Computed values

1. cobalt platinum nickel silicide CoPtNi2Si4 in Pm, +1% (010) biaxial strain: PBE theoretical band gap Eg 0.00 eV
2. CaZn2 in P6/mmm, -1% biaxial strain in the (0001) plane: r2SCAN a 4.393 angstrom, lattice parameter c 3.855 angstrom, density ρ 4.403 g/cm³, average nearest-neighbor distance 2.753 angstrom, min. Zn–1NN distance 2.537 angstrom, maximum first-shell Zn–neighbour separation r_max 2.537 angstrom
3. BiSbTe3, sheet: HSE06@PBE theoretical band gap Eg 1.18 eV
4. palladium nickel zinc antimonide PdNi2ZnSb4 in P2/m: PBE density of electronic states g(E) within roughly 0.2 eV on either side of the Fermi level 0.402 states/eV per atom
5. AuAlPCl in R3m: PBE+D3(BJ) volume per atom 19.2 Å³ per atom
6. In3GaTe2Se2 in P3m1, ε_biax = +3% in the (0001) plane, all other strains zero: B3LYP (remark: doubtful: the step to a band edge, which was taken from another method's bands, may not hold here) theoretical band gap Eg 0.25 eV
7. titanium vanadium silicide TiVSi2 in Pmmm: PBE volume per atom 13.8 Å³ per atom
8. Sb2SeTe2, 2D sheet, uniaxial Δa/a0 = +3%, with a the shortest lattice vector: PBE+D3(BJ) electron affinity χ 4.62 eV
9. rutile-type iridium oxide, +2% [001] uniaxial strain, lateral dimensions fixed: PBEsol theoretical band gap Eg 0.00 eV; vs observed: unstrained IrO2 (rutile, P42/mnm): band gap 0 eV (metallic, no gap)
10. CaOsO2Se in P4/mmm, at p = 6 GPa: PBE volume per atom 15.9 Å³ per atom
11. anatase TiO2 in I41/amd, -1.5% biaxial strain in the (100) plane: PET-OMAD-S (machine-learned potential) volume per atom 11.1 Å³ per atom; vs observed: unstrained TiO2 (I41/amd): volume 11.17 Å³/atom (diffraction)
12. AlNbO4 (aluminum niobate) in P21/c: MACE-MPA-0 (machine-learned potential) volume per atom 9.7 Å³ per atom